Simulation summary

We ran r2SCAN on a (112̄0)-oriented surface of Cd₅S₄Se (space group R3m) (thickness t = 8.3 Å) and found that its ionization energy is 6.2 eV. We ran PBEsol on the (010) surface of In3Al2GaN6 (space group Cm) (5.0 Å film) and found that its ionization energy is 5.1 eV. When the (001) surface of AlN (space group Fm-3m) (4.0 Å film) is calculated with HSE06+D3(BJ), the ionization energy is 5.6 eV. In the lab, AlN (P63mc) shows an ionisation energy of 9.5 eV (air-exposed epitaxial film, unchanged after sputter and anneal, synchrotron ARUPS). We ran r2SCAN on a (0 1 0)-oriented surface of shcherbinaite (O₅V₂) (thickness t = 17.4 Å) and found that its ionization energy is 6.9 eV. When a 2D form of SSeSn (space group C2/m) (1 ML) is calculated with HSE06@PBE, the ionization energy is 6.6 eV. We ran HSEsol on the (001) surface of MgO (space group Fm-3m) (8.5 Å film) and found that its ionization energy is 6.4 eV. As measured, MgO (Fm-3m) has an ionisation energy of 9.1 eV (UPS). We ran LDA on a sheet of 3R-MoS2 (space group R3m) (1 layer) and found that its ionization energy is 6.2 eV. In the lab, MoS2 (2H monolayer, P63/mmc) shows an ionisation energy of 6.02 eV (monolayer, UPS). We ran PBEsol+D3(BJ) on a (0 1 0)-oriented surface of HgS₄Zn₃ (space group Cm) (thickness t = 9.8 Å) and found that its ionization energy is 5.8 eV. When a (0 1 0)-oriented surface of CoGaNa₂O₄ (space group C2/m) (thickness t = 4.4 Å) is calculated with r²SCAN+rVV10, the ionization energy is 3.6 eV. We ran HSE06@PBE on a (1 1 0)-oriented surface of zincblende AlAs (thickness t = 14.1 Å) and found that its ionization energy is 5.7 eV. In the lab, AlAs (F-43m) shows an ionisation energy of 6 eV. We ran PBEsol on a (1 0 0)-oriented surface of chalcostibite CuS₂Sb (space group Pnma) (thickness t = 6.0 Å) and found that its ionization energy is 5.0 eV. In experiments on CuS2Sb (Pnma), the ionisation energy is 4.98 eV (surface cleaned in vacuo, no thermal treatment, Sb- and S-rich surface, XPS). We ran PBE on a (0 1 0)-oriented surface of orthorhombic MgN₂Si (space group Pna2₁) (thickness t = 16.2 Å) and found that its ionization energy is 5.5 eV. When a (112̄0)-oriented surface of Al₃As₂P (space group P3m1) (thickness t = 9.9 Å) is calculated with vdW-DF-cx, the ionization energy is 5.3 eV. When a (1 0 0)-oriented surface of cristobalite-like AsBO₄ (thickness t = 6.9 Å) is calculated with PBE, the ionization energy is 7.0 eV. We ran PBE+D4 on a sheet of Sb2SeTe2 (space group R3m) (3 layers) (remark: doubtful) and found that its ionization energy is 5.1 eV. We ran HSE06 on a 2D form of As₂Se₃ (space group C2/m) (2 ML) and found that its ionization energy is 5.5 eV.